Calculated properties

RPBE predicts that La$_{4}$FeSb$_{2}$S$_{10}$ (Pbcm) has a mean atomic volume of 23.5 A^3/atom. In experiments on it, the volume is 22.43 Å³/atom (293 K, diffraction).
revTPSS gives hcp Ru (P6$_{3}$/mmc) an a-axis lattice constant of 2.694 Å and a c-axis length of 4.254 Å. Measurements on Ru (P63/mmc) find a = 2.71 Å (surface lattice constant of (0001)).
LDA gives Ru$_{2}$Ge$_{3}$ (P$\bar{4}$c2) an E$_{form}$ of -0.38 eV per atom.
r2SCAN0 gives CeB$_{6}$ (Pm$\bar{3}$m) an E$_{form}$ of -0.64 eV per atom. Measurements on it find a formation enthalpy of -351.6 kJ/mol (298 K).